Relaxed structures from a DFT study of Ta on Mg's site in MgAl2O4 (Fd-3m)

They can include metastable forms and reference structures, such as a clean host or a free molecule. Learned potentials proposed many of the starting structures, and made any amorphous part.

A periodic cell (Al24Mg11O48Ta, net moment 3 μB), relaxed in HSE06:
84
Lattice="-8.0847 -4.0424 4.0424 -4.0424 4.0424 8.0847 -4.0424 8.0847 -4.0424" pbc="T T T"
Al -4.071 6.005 -2.014
O -5.993 6.158 -1.905
O -9.983 3.905 -0.154
O -4.181 6.159 -0.093
O -5.978 7.973 -0.107
Al -2.088 2.036 -0.02
Al -8.114 4.049 -0.002
Al -6.084 6.053 -0.005
O -3.971 1.9 0.09
O -6.194 4.152 0.112
O -7.98 5.964 0.113
Mg -7.082 1.008 0.992
Mg -7.088 9.113 0.999
Ta -11.337 5.258 1.208
O -3.977 0.091 1.898
O -10.242 1.9 1.912
O -2.222 1.905 1.902
O -7.978 4.165 1.912
O -6.174 5.96 1.91
Al -2.095 -0.013 2.033
Al -4.085 2.014 2.011
Al -6.079 4.041 2.013
Al -8.042 6.081 2.025
O -8.217 -0.094 2.104
O -5.975 2.127 2.122
O -4.177 3.925 2.113
O -8.197 8.003 2.133
O -12.297 3.812 2.165
O -9.894 6.221 2.163
Mg -5.087 -1.036 3.03
Mg -9.122 3.048 3
Mg -5.07 7.082 3.034
O -8.244 -1.876 3.794
O -10.017 -0.106 3.922
O -4.182 2.122 3.918
O -5.96 3.937 3.915
O -8.198 6.192 3.943
O -10.01 7.988 3.932
Al -8.115 0.057 4.019
Al -6.077 2.037 4.029
Al -4.037 4.027 4.015
Al -8.091 8.092 4.034
O -7.984 1.943 4.123
Al -12.162 4.034 4.092
O -10.244 4.169 4.129
Al -10.115 6.086 4.089
O -6.19 8.202 4.147
O -6.203 0.1 4.154
O -12.031 5.953 4.217
O -7.998 9.987 4.156
Mg -7.085 5.049 5.035
Mg -11.149 9.097 5.042
Mg -11.13 1.008 5.061
O -7.988 0.19 5.94
O -6.173 1.946 5.936
O -3.941 4.151 5.914
Al -8.095 2.053 6.047
O -12.023 4.142 5.968
O -10.219 5.945 5.967
Al -6.077 8.087 6.043
O -7.994 8.18 5.952
Al -6.067 0.062 6.072
Al -10.12 4.044 6.063
Al -12.146 6.069 6.084
O -5.982 6.183 6.146
O -10.005 2.146 6.152
O -8.208 3.943 6.16
O -14.051 6.162 6.168
O -12.238 7.974 6.168
Mg -9.048 -1.071 7.003
Mg -5.041 3.049 7.071
Mg -9.124 7.081 7.076
O -8.199 2.146 7.956
O -10.009 3.924 7.962
O -12.244 6.169 7.973
Al -10.104 2.002 8.057
Al -8.111 4.039 8.074
Al -14.169 6.08 8.081
O -10.208 0.089 8.154
O -12.022 1.902 8.154
O -6.176 4.164 8.197
O -10.228 1.906 9.956
Al -12.143 2.024 10.025
Al -10.111 -0.008 10.088

A periodic cell (Al24Mg11O48Ta, charge -1, net moment 2 μB), relaxed in HSE06 with forces of up to 0.42 eV/Å left:
84
Lattice="-8.0847 -4.0424 4.0424 -4.0424 4.0424 8.0847 -4.0424 8.0847 -4.0424" pbc="T T T"
Al -4.026 6.068 -2.008
O -5.967 6.146 -1.882
O -10.008 3.911 -0.164
O -4.136 6.183 -0.106
O -5.967 7.972 -0.102
Al -2.076 1.892 -0.01
Al -8.102 4.065 -0.014
Al -6.063 6.069 -0.004
O -3.989 1.882 0.102
O -6.194 4.167 0.103
O -7.978 5.975 0.125
Ta -11.15 5.467 0.972
Mg -7.098 9.14 0.973
Mg -7.115 0.975 1.055
O -2.218 1.839 1.902
O -7.992 4.191 1.911
O -6.158 5.969 1.902
Al -2.119 -0.044 2.037
O -4.067 0.078 1.964
O -10.169 1.888 1.953
Al -4.098 1.984 2.002
O -4.168 3.928 2.05
Al -6.072 4.045 1.994
Al -8.019 6.112 2.037
Al -10.047 -0.037 2.076
O -5.998 2.155 2.114
O -12.286 3.911 2.115
O -8.134 -0.24 2.216
O -9.918 6.281 2.205
O -8.129 8.025 2.19
Mg -5.042 7.091 3.019
Mg -5.226 -1.057 3.102
Mg -9.068 3.039 3.055
O -8.479 -2.847 3.644
O -4.14 2.16 3.858
O -5.949 3.973 3.879
Al -3.989 4.018 3.927
O -8.174 6.197 3.949
O -9.907 -0.24 3.989
Al -12.137 4.065 4.021
O -9.932 8.025 3.993
Al -6.037 2.111 4.069
O -10.212 4.191 4.131
O -11.998 5.975 4.144
Al -10.086 6.112 4.103
Al -8.031 8.108 4.091
Al -7.913 -0.096 4.209
O -7.941 1.919 4.181
O -6.125 8.204 4.19
O -7.939 10.011 4.184
O -6 0.306 4.263
Mg -11.067 0.975 5.007
Mg -7.085 5.028 5.037
Mg -11.149 9.14 5.025
O -3.86 4.01 5.74
O -12.02 4.167 5.928
O -6.107 2.09 6.015
O -10.221 5.969 5.964
O -7.933 8.204 5.998
Al -5.978 0.206 6.144
O -7.859 0.306 6.122
Al -8.054 2.111 6.086
O -10.008 2.155 6.125
Al -10.129 4.045 6.05
Al -12.126 6.069 6.059
O -5.999 6.169 6.124
O -8.243 3.973 6.173
O -14.005 6.146 6.155
O -12.224 7.971 6.156
Mg -9.021 -1.057 6.897
Mg -9.103 7.091 7.08
Mg -4.954 3.242 7.168
Al -10.12 1.984 8.025
O -8.264 2.16 7.983
O -10.073 3.927 7.954
O -12.229 6.183 7.987
O -10.158 0.078 8.055
O -12.021 1.882 8.133
Al -8.195 4.018 8.134
Al -14.13 6.068 8.096
O -6.383 4.01 8.262
O -10.22 1.839 9.904
Al -10.086 -0.044 10.003
Al -12.133 1.892 10.047

A periodic cell (Al24Mg11O48Ta, charge -2, net moment 3 μB), relaxed in HSE06 with forces of up to 0.16 eV/Å left:
84
Lattice="-8.0847 -4.0424 4.0424 -4.0424 4.0424 8.0847 -4.0424 8.0847 -4.0424" pbc="T T T"
Al -4.024 6.083 -2.007
O -5.963 6.147 -1.869
O -9.978 3.897 -0.161
O -4.135 6.184 -0.092
O -5.959 7.982 -0.093
Al -2.073 1.912 -0.008
Al -8.103 4.08 -0.008
Al -6.054 6.076 0.007
O -3.993 1.88 0.104
O -6.183 4.167 0.109
O -7.942 5.985 0.123
Ta -11.218 5.488 0.898
Mg -7.1 0.985 1.048
Mg -7.089 9.158 0.972
O -2.24 1.836 1.908
O -10.167 1.903 1.95
O -7.982 4.195 1.915
O -6.158 5.975 1.913
Al -2.112 -0.043 2.046
O -4.089 0.072 1.98
Al -4.105 1.977 2.007
O -4.168 3.931 2.049
Al -6.071 4.056 1.999
Al -8.044 6.127 2.031
Al -10.054 -0.019 2.063
O -5.998 2.165 2.118
O -12.278 3.897 2.139
O -8.15 -0.209 2.176
O -9.886 6.31 2.231
O -8.111 8.055 2.194
Mg -9.068 3.05 3.048
Mg -5.042 7.101 3.025
Mg -5.261 -1.087 3.146
O -8.561 -2.86 3.556
O -4.137 2.164 3.855
O -5.942 3.979 3.884
Al -3.967 4.015 3.921
O -9.941 -0.209 3.966
Al -12.124 4.079 4.014
O -8.159 6.22 3.958
O -9.923 8.055 4.005
Al -6.03 2.121 4.079
O -10.202 4.195 4.134
Al -10.085 6.127 4.072
Al -8.03 8.128 4.087
Al -7.918 -0.088 4.198
O -7.94 1.932 4.177
O -11.994 5.985 4.175
O -6.125 8.229 4.178
O -7.936 10.035 4.181
O -5.986 0.33 4.272
Mg -11.069 0.985 5.016
Mg -7.086 5.04 5.031
Mg -11.145 9.158 5.028
O -3.826 3.988 5.721
O -12.007 4.167 5.934
O -6.101 2.109 6.015
Al -10.118 4.055 6.046
O -10.204 5.975 5.958
O -7.939 8.229 5.992
Al -5.973 0.187 6.144
O -7.845 0.33 6.13
Al -8.038 2.121 6.086
O -9.999 2.164 6.119
Al -12.11 6.076 6.063
O -6.028 6.211 6.089
O -8.233 3.979 6.175
O -13.986 6.147 6.153
O -12.209 7.982 6.157
Mg -8.971 -1.088 6.856
Mg -9.092 7.101 7.074
Mg -4.957 3.263 7.16
O -10.068 3.931 7.949
O -10.137 0.072 8.028
Al -10.11 1.977 8.011
O -8.262 2.164 7.98
O -12.209 6.185 7.982
O -12.013 1.88 8.124
Al -8.196 4.015 8.15
Al -14.123 6.083 8.092
O -6.396 3.988 8.291
O -10.208 1.836 9.876
Al -10.07 -0.043 10.004
Al -12.125 1.912 10.045

A periodic cell (Al24Mg11O48Ta, charge -3), relaxed in HSE06 with forces of up to 0.14 eV/Å left:
84
Lattice="-8.0847 -4.0424 4.0424 -4.0424 4.0424 8.0847 -4.0424 8.0847 -4.0424" pbc="T T T"
Al -4.031 6.086 -2.014
O -5.976 6.125 -1.868
O -9.956 3.879 -0.166
O -4.154 6.172 -0.085
O -5.977 7.956 -0.073
Al -8.112 4.067 -0.017
Al -6.065 6.064 0.009
O -3.979 1.893 0.134
Al -1.924 1.977 0.143
O -6.188 4.157 0.118
O -7.951 5.971 0.122
Ta -11.302 5.656 0.814
Mg -7.067 1.006 1.01
Mg -7.107 9.156 0.956
O -10.195 1.916 1.922
O -7.986 4.191 1.914
O -6.166 5.978 1.923
O -4.142 0.048 1.984
O -2.342 1.801 2.027
Al -4.146 1.958 2.028
Al -6.08 4.065 2.018
Al -8.054 6.112 2.02
O -8.182 -0.087 2.112
Al -2.124 -0.054 2.067
Al -10.055 -0.008 2.062
O -6.019 2.178 2.133
O -4.194 3.942 2.071
O -12.282 3.879 2.161
O -9.937 6.27 2.178
O -8.133 8.033 2.184
Mg -9.085 3.045 3.031
Mg -5.023 7.093 3.042
Mg -5.333 -1.122 3.137
O -8.494 -3.076 3.625
O -10.003 -0.087 3.935
O -4.182 2.177 3.883
O -5.956 4.001 3.903
Al -3.964 4.037 3.942
O -8.169 6.2 3.948
Al -12.133 4.068 4.004
O -9.933 8.033 3.984
Al -7.985 -0.056 4.135
Al -6.044 2.13 4.088
O -10.202 4.191 4.13
Al -10.096 6.111 4.061
Al -8.038 8.114 4.079
O -7.943 1.952 4.174
O -11.995 5.971 4.165
O -6.145 8.208 4.167
O -7.951 10.005 4.166
O -5.987 0.334 4.295
Mg -11.107 1.006 5.05
Mg -11.161 9.156 5.01
Mg -7.026 5.098 5.09
O -3.786 3.984 5.728
O -11.999 4.157 5.929
O -10.194 5.978 5.95
O -6.101 2.125 6.015
Al -10.099 4.065 6.037
O -7.95 8.209 5.971
Al -5.98 0.219 6.137
O -7.823 0.336 6.13
Al -8.028 2.131 6.072
O -9.984 2.178 6.097
O -13.984 6.124 6.141
Al -12.108 6.064 6.052
O -12.19 7.956 6.14
O -8.214 4.001 6.16
O -5.919 6.21 6.202
Mg -8.979 -1.122 6.783
Mg -9.075 7.094 7.093
Mg -4.961 3.226 7.156
O -8.234 2.177 7.935
O -10.046 3.943 7.922
O -10.133 0.048 7.976
Al -10.089 1.958 7.969
O -12.201 6.172 7.962
O -11.982 1.892 8.138
Al -14.131 6.086 8.085
Al -8.176 4.036 8.154
O -6.391 3.983 8.33
O -10.088 1.801 9.773
Al -10.049 -0.054 9.992
Al -11.971 1.98 10.198

A periodic cell (Al24Mg11O48Ta, charge -2, net moment 1 μB), relaxed in HSE06 with forces of up to 0.20 eV/Å left:
84
Lattice="-8.0847 -4.0424 4.0424 -4.0424 4.0424 8.0847 -4.0424 8.0847 -4.0424" pbc="T T T"
Al -4.022 6.075 -2.009
O -5.964 6.139 -1.878
O -9.983 3.886 -0.155
O -4.138 6.172 -0.092
O -5.957 7.977 -0.098
Al -2.078 1.917 0.002
Al -8.111 4.077 -0.01
Al -6.053 6.069 0.001
O -3.997 1.883 0.107
O -6.185 4.162 0.11
O -7.931 5.981 0.122
Ta -11.212 5.581 0.893
Mg -7.094 0.988 1.042
Mg -7.093 9.147 0.966
O -2.251 1.836 1.914
O -10.17 1.889 1.948
O -7.983 4.196 1.913
O -6.157 5.974 1.913
Al -2.103 -0.046 2.044
O -4.091 0.067 1.98
Al -4.108 1.972 2.015
Al -6.07 4.056 1.998
Al -8.036 6.12 2.025
Al -10.05 -0.024 2.064
O -5.997 2.166 2.123
O -12.269 3.876 2.136
O -4.171 3.932 2.055
O -8.152 -0.197 2.164
O -9.913 6.291 2.213
O -8.123 8.04 2.189
Mg -9.078 3.052 3.038
Mg -5.038 7.098 3.023
Mg -5.281 -1.111 3.151
O -8.521 -2.865 3.62
O -4.138 2.174 3.866
O -5.945 3.984 3.884
Al -3.968 4.025 3.929
O -8.169 6.207 3.948
O -9.945 -0.207 3.967
Al -12.124 4.071 4.006
O -9.929 8.041 3.996
Al -6.027 2.129 4.08
O -10.203 4.196 4.133
Al -10.09 6.12 4.084
Al -8.033 8.117 4.085
Al -7.922 -0.045 4.177
O -7.941 1.942 4.173
O -11.995 5.979 4.175
O -6.131 8.214 4.177
O -7.94 10.015 4.178
O -5.976 0.341 4.28
Mg -11.071 0.982 5.021
Mg -7.078 5.048 5.038
Mg -11.153 9.151 5.024
O -3.837 4.017 5.738
O -12.009 4.164 5.93
O -6.098 2.123 6.021
Al -10.119 4.056 6.045
O -10.207 5.974 5.959
O -7.938 8.21 5.987
Al -5.973 0.221 6.145
O -7.842 0.336 6.135
Al -8.037 2.127 6.085
O -9.995 2.166 6.114
Al -12.119 6.071 6.061
O -5.997 6.191 6.117
O -8.234 3.984 6.17
O -13.997 6.143 6.151
O -12.213 7.976 6.156
Mg -8.978 -1.09 6.857
Mg -9.097 7.098 7.078
Mg -4.945 3.262 7.176
O -10.065 3.934 7.942
O -10.144 0.067 8.025
Al -10.105 1.973 8
O -8.253 2.171 7.971
O -12.212 6.178 7.977
O -12.012 1.886 8.126
Al -14.128 6.08 8.095
Al -8.196 4.019 8.153
O -6.389 4.01 8.281
O -10.189 1.835 9.841
Al -10.072 -0.039 10.013
Al -12.095 1.924 10.061

A periodic cell (Al24Mg11O48Ta, charge +3), relaxed in DD-RSH-CAM with forces of up to 0.32 eV/Å left:
84
Lattice="-8.0847 -4.0424 4.0424 -4.0424 4.0424 8.0847 -4.0424 8.0847 -4.0424" pbc="T T T"
Al -4.036 5.947 -2.022
O -5.909 6.199 -1.931
O -4.124 6.209 -0.154
O -5.912 7.987 -0.148
Al -2.117 2.011 0
O -10.059 3.988 -0.044
Al -7.983 4.048 -0.004
Al -6.032 6.076 -0.02
O -3.946 1.896 0.12
O -6.146 4.173 0.1
O -7.962 5.954 0.106
Mg -7.076 1.009 1.019
Ta -11.112 5.053 1.005
Mg -7.075 9.097 1.001
O -3.943 0.117 1.9
O -10.221 1.886 1.902
O -2.12 1.891 1.893
O -7.973 4.179 1.886
O -6.142 5.96 1.881
Al -2.114 -0.003 2.015
Al -4.06 2.027 2.024
Al -6.033 4.041 2.018
Al -7.98 6.067 2.01
O -5.957 2.146 2.131
O -4.146 3.922 2.119
O -12.167 3.99 2.065
O -10.059 6.118 2.062
O -8.223 7.94 2.115
O -8.183 -0.152 2.161
Mg -5.052 -0.991 3.01
Mg -9.081 3.036 3.042
Mg -5.033 7.054 3.029
O -9.961 -0.152 3.939
O -4.156 2.136 3.923
O -5.94 3.946 3.914
O -8.232 6.151 3.891
O -10.008 7.94 3.899
O -8.133 -1.973 3.99
Al -8.084 0.1 4.038
Al -6.056 2.05 4.027
Al -4.045 4.034 4.015
Al -8.094 8.046 4.028
Al -12.126 4.048 4.141
O -10.237 4.179 4.149
Al -10.112 6.068 4.144
O -6.189 0.11 4.161
O -7.966 1.933 4.156
O -12.016 5.954 4.16
O -6.179 8.147 4.16
O -7.962 9.969 4.161
Mg -11.104 1.009 5.046
Mg -11.122 9.097 5.048
Mg -7.072 5.046 5.05
O -7.961 0.11 5.933
O -6.185 1.93 5.938
O -7.963 8.145 5.944
O -12.022 4.174 5.977
O -3.914 4.159 5.957
O -10.242 5.96 5.981
Al -6.066 0.099 6.056
Al -8.096 2.05 6.066
Al -10.104 4.041 6.089
Al -12.143 6.076 6.091
Al -6.047 8.041 6.075
O -9.991 2.145 6.165
O -8.208 3.946 6.182
O -5.914 6.144 6.208
O -14.053 6.198 6.212
O -12.271 7.987 6.21
Mg -9.112 -0.991 7.071
Mg -5.064 3.021 7.058
Mg -9.094 7.054 7.09
O -8.2 2.136 7.966
O -10.003 3.922 7.977
O -12.276 6.208 7.998
Al -10.098 2.027 8.062
Al -8.107 4.034 8.078
Al -14.145 5.95 8.086
O -10.222 0.117 8.18
O -12.003 1.896 8.176
O -6.164 4.159 8.209
Al -10.108 -0.003 10.01
O -10.229 1.891 10.002
Al -12.122 2.011 10.006

A periodic cell (Al24Mg11O48Ta, charge +2, net moment 1 μB), relaxed in DD-RSH-CAM:
84
Lattice="-8.0847 -4.0424 4.0424 -4.0424 4.0424 8.0847 -4.0424 8.0847 -4.0424" pbc="T T T"
Al -4.045 5.975 -2.018
O -5.933 6.179 -1.918
O -10.018 3.913 -0.089
O -4.144 6.182 -0.134
O -5.926 7.972 -0.14
Al -2.082 2.028 -0.001
Al -8.02 4.031 -0.003
Al -6.051 6.062 -0.012
O -3.934 1.904 0.118
O -6.163 4.159 0.109
O -7.981 5.945 0.109
Mg -7.072 1.011 1.013
Ta -11.121 5.05 1.002
Mg -7.07 9.091 0.999
O -3.931 0.121 1.898
O -10.222 1.898 1.9
O -2.109 1.897 1.898
O -7.986 4.169 1.893
O -6.16 5.952 1.89
Al -2.079 -0.01 2.015
Al -4.048 2.029 2.024
Al -6.048 4.04 2.021
Al -8.02 6.071 2.012
O -8.193 -0.125 2.145
O -5.952 2.141 2.134
O -12.209 3.913 2.108
O -4.147 3.927 2.128
O -10.021 6.186 2.104
O -8.21 7.959 2.124
Mg -5.042 -0.988 3.011
Mg -9.081 3.023 3.041
Mg -5.04 7.059 3.026
O -9.976 -0.125 3.929
O -4.153 2.137 3.926
O -5.944 3.94 3.922
O -8.223 6.164 3.901
O -9.999 7.959 3.913
O -8.169 -1.895 3.95
Al -8.087 0.079 4.035
Al -6.055 2.038 4.032
Al -4.045 4.041 4.029
Al -8.09 8.065 4.033
Al -12.125 4.031 4.104
O -10.23 4.169 4.138
O -12.014 5.945 4.143
Al -10.11 6.072 4.104
O -6.182 0.11 4.158
O -7.963 1.927 4.159
O -6.18 8.161 4.156
O -7.965 9.983 4.158
Mg -7.072 5.056 5.05
Mg -11.109 1.01 5.051
Mg -11.124 9.091 5.053
O -7.965 0.11 5.94
O -6.183 1.924 5.939
O -7.966 8.16 5.943
O -12.013 4.159 5.96
O -3.919 4.164 5.968
O -10.233 5.952 5.963
Al -6.061 0.076 6.062
Al -8.09 2.038 6.067
Al -10.101 4.04 6.075
Al -12.135 6.062 6.071
Al -6.055 8.065 6.067
O -9.988 2.141 6.17
O -8.2 3.94 6.179
O -14.041 6.179 6.189
O -5.924 6.164 6.197
O -12.263 7.972 6.196
Mg -9.111 -0.988 7.08
Mg -5.065 3.016 7.057
Mg -9.096 7.059 7.083
O -8.196 2.138 7.969
O -9.994 3.927 7.975
O -12.258 6.183 7.979
Al -10.098 2.029 8.074
Al -8.093 4.041 8.078
Al -14.142 5.975 8.077
O -10.224 0.121 8.191
O -12.004 1.904 8.187
O -6.153 4.164 8.204
Al -10.108 -0.011 10.042
O -10.225 1.897 10.012
Al -12.123 2.028 10.039

A periodic cell (Al24Mg11O48Ta, charge +1, net moment 2 μB), relaxed in DD-RSH-CAM with forces of up to 0.11 eV/Å left:
84
Lattice="-8.0847 -4.0424 4.0424 -4.0424 4.0424 8.0847 -4.0424 8.0847 -4.0424" pbc="T T T"
Al -4.052 6.021 -2.014
O -5.957 6.171 -1.904
O -9.951 3.89 -0.152
O -4.161 6.171 -0.112
O -5.956 7.964 -0.111
Al -2.065 2.032 -0.015
Al -8.038 4.029 -0.012
Al -6.063 6.06 -0.001
O -3.934 1.905 0.112
O -6.168 4.154 0.115
O -7.981 5.942 0.117
Mg -7.066 1.009 1.005
Ta -11.118 5.053 1.003
Mg -7.074 9.095 1.008
O -3.931 0.119 1.898
O -10.224 1.92 1.898
O -2.122 1.903 1.899
O -7.979 4.158 1.901
O -6.168 5.945 1.905
Al -2.062 -0.01 2.027
Al -4.044 2.025 2.021
Al -6.058 4.036 2.024
Al -8.039 6.071 2.03
O -8.203 -0.107 2.126
O -5.949 2.133 2.135
O -4.154 3.924 2.134
O -8.192 7.976 2.138
O -12.277 3.891 2.168
O -9.952 6.21 2.168
Mg -5.038 -1 3.016
Mg -9.081 3.019 3.041
Mg -5.049 7.072 3.029
O -8.238 -1.87 3.888
O -9.998 -0.106 3.919
O -4.155 2.133 3.927
O -5.947 3.926 3.927
O -8.192 6.181 3.931
O -9.985 7.975 3.93
Al -8.094 0.042 4.029
Al -6.058 2.021 4.035
Al -4.046 4.039 4.036
Al -8.082 8.085 4.04
Al -12.136 4.029 4.083
O -10.222 4.158 4.142
O -12.006 5.942 4.14
Al -10.092 6.071 4.083
O -6.179 0.097 4.157
O -7.964 1.909 4.159
O -6.177 8.193 4.153
O -7.965 10.005 4.158
Mg -7.073 5.049 5.05
Mg -11.116 9.094 5.048
Mg -11.119 1.009 5.055
O -7.966 0.097 5.943
O -6.181 1.908 5.942
O -7.97 8.192 5.945
O -12.008 4.154 5.954
O -3.924 4.16 5.96
O -10.217 5.944 5.953
Al -6.053 0.039 6.069
Al -8.087 2.021 6.065
Al -10.099 4.035 6.064
Al -12.123 6.06 6.06
Al -6.064 8.086 6.059
O -9.988 2.132 6.173
O -8.196 3.926 6.175
O -14.026 6.172 6.167
O -5.954 6.183 6.168
O -12.233 7.964 6.167
Mg -9.108 -1 7.083
Mg -5.065 3.02 7.058
Mg -9.093 7.071 7.072
O -8.197 2.133 7.967
O -9.989 3.923 7.969
O -12.233 6.17 7.962
Al -10.102 2.025 8.078
Al -8.087 4.038 8.076
Al -14.135 6.021 8.071
O -10.224 0.119 8.192
O -12.01 1.905 8.189
O -6.165 4.16 8.198
O -10.223 1.902 10.002
Al -10.095 -0.01 10.061
Al -12.137 2.032 10.058

A periodic cell (Al24Mg11O48Ta, net moment 3 μB), relaxed in DD-RSH-CAM with forces of up to 0.12 eV/Å left:
84
Lattice="-8.0847 -4.0424 4.0424 -4.0424 4.0424 8.0847 -4.0424 8.0847 -4.0424" pbc="T T T"
Al -4.071 6.009 -2.014
O -5.991 6.161 -1.9
O -9.971 3.894 -0.164
O -4.186 6.161 -0.095
O -5.975 7.969 -0.11
Al -2.09 2.037 -0.022
Al -8.11 4.046 -0.006
Al -6.085 6.052 -0.004
O -3.968 1.897 0.093
O -6.196 4.155 0.116
O -7.979 5.958 0.116
Mg -7.082 1.009 0.992
Mg -7.088 9.112 0.999
Ta -11.333 5.254 1.205
O -3.972 0.095 1.893
O -10.245 1.9 1.906
O -2.226 1.901 1.897
O -7.976 4.167 1.906
O -6.181 5.956 1.907
Al -2.095 -0.014 2.033
Al -4.083 2.016 2.012
Al -6.08 4.041 2.013
Al -8.046 6.081 2.025
O -8.222 -0.094 2.107
O -5.97 2.131 2.126
O -4.182 3.923 2.119
O -8.199 8.001 2.138
O -12.304 3.811 2.171
O -9.891 6.228 2.171
Mg -5.083 -1.033 3.028
Mg -9.12 3.046 3.003
Mg -5.071 7.081 3.033
O -8.252 -1.869 3.792
O -10.015 -0.107 3.918
O -4.185 2.127 3.915
O -5.958 3.934 3.912
O -8.2 6.197 3.941
O -10.006 7.985 3.93
Al -8.116 0.058 4.018
Al -6.077 2.037 4.029
Al -4.039 4.029 4.017
Al -8.09 8.094 4.035
O -7.979 1.938 4.128
Al -12.162 4.032 4.093
O -10.247 4.171 4.132
Al -10.112 6.086 4.089
O -6.206 0.103 4.157
O -12.025 5.947 4.22
O -6.193 8.205 4.15
O -7.993 9.986 4.159
Mg -7.086 5.05 5.037
Mg -11.148 9.097 5.042
Mg -11.132 1.008 5.062
O -7.983 0.193 5.935
O -6.177 1.94 5.932
O -3.938 4.155 5.914
O -7.992 8.188 5.949
Al -8.096 2.049 6.048
O -12.019 4.143 5.964
O -10.221 5.941 5.963
Al -6.078 8.089 6.042
Al -6.066 0.063 6.072
Al -10.12 4.042 6.064
Al -12.144 6.067 6.08
O -5.982 6.189 6.149
O -10.002 2.149 6.158
O -8.211 3.936 6.164
O -14.045 6.164 6.167
O -12.24 7.969 6.168
Mg -9.048 -1.072 7.003
Mg -5.044 3.047 7.069
Mg -9.122 7.081 7.075
O -8.205 2.149 7.954
O -10.006 3.921 7.959
O -12.244 6.169 7.966
Al -10.106 2.003 8.06
Al -8.111 4.039 8.074
Al -14.165 6.076 8.077
O -10.214 0.095 8.159
O -12.02 1.901 8.163
O -6.179 4.168 8.199
O -10.232 1.902 9.956
Al -12.145 2.025 10.03
Al -10.11 -0.01 10.086

A periodic cell (Al24Mg11O48Ta, charge -1, net moment 2 μB), relaxed in DD-RSH-CAM with forces of up to 0.12 eV/Å left:
84
Lattice="-8.0847 -4.0424 4.0424 -4.0424 4.0424 8.0847 -4.0424 8.0847 -4.0424" pbc="T T T"
Al -4.028 6.067 -2.008
O -5.969 6.149 -1.878
O -9.994 3.9 -0.17
O -4.143 6.179 -0.109
O -5.965 7.964 -0.103
Al -2.077 1.894 -0.014
Al -8.097 4.057 -0.014
Al -6.067 6.066 -0.004
O -3.983 1.88 0.108
O -6.195 4.168 0.108
O -7.977 5.964 0.13
Ta -11.159 5.459 0.964
Mg -7.097 9.137 0.976
Mg -7.106 0.978 1.052
O -2.215 1.837 1.897
O -10.173 1.881 1.949
O -7.983 4.188 1.908
O -6.163 5.964 1.899
Al -2.114 -0.043 2.038
O -4.057 0.088 1.961
Al -4.091 1.987 2.007
Al -6.068 4.043 1.997
Al -8.018 6.106 2.037
Al -10.054 -0.041 2.068
O -5.987 2.159 2.119
O -12.292 3.9 2.129
O -4.168 3.927 2.063
O -8.143 -0.237 2.209
O -9.914 6.273 2.208
O -8.142 8.017 2.187
Mg -5.041 7.086 3.02
Mg -5.215 -1.049 3.101
Mg -9.072 3.038 3.051
O -8.488 -2.834 3.635
O -4.14 2.165 3.859
O -5.946 3.966 3.879
Al -3.987 4.018 3.937
O -8.18 6.2 3.942
O -9.914 -0.237 3.979
Al -12.137 4.057 4.025
O -9.935 8.017 3.981
Al -6.033 2.112 4.071
O -10.215 4.188 4.139
O -11.992 5.964 4.145
Al -10.086 6.106 4.104
Al -8.038 8.11 4.084
Al -7.922 -0.062 4.201
O -7.936 1.933 4.186
O -6.135 8.207 4.184
O -7.935 10.009 4.188
O -6.012 0.314 4.26
Mg -11.07 0.978 5.017
Mg -7.088 5.032 5.034
Mg -11.146 9.137 5.025
O -3.854 4.021 5.741
O -12.014 4.168 5.928
O -6.109 2.085 6.013
O -10.224 5.964 5.96
O -7.939 8.207 5.987
Al -5.985 0.206 6.137
O -7.862 0.314 6.11
Al -8.052 2.112 6.089
O -10.004 2.159 6.135
Al -10.125 4.043 6.054
Al -12.127 6.066 6.056
O -6.002 6.172 6.12
O -8.243 3.967 6.177
O -14 6.149 6.154
O -12.226 7.964 6.157
Mg -9.021 -1.049 6.908
Mg -9.102 7.086 7.082
Mg -4.957 3.247 7.165
Al -10.116 1.987 8.032
O -8.263 2.165 7.983
O -10.059 3.927 7.954
O -12.232 6.179 7.98
O -10.161 0.088 8.065
O -12.014 1.88 8.139
Al -8.186 4.018 8.136
Al -14.13 6.067 8.094
O -6.381 4.021 8.268
O -10.226 1.836 9.907
Al -10.085 -0.043 10.008
Al -12.136 1.894 10.046
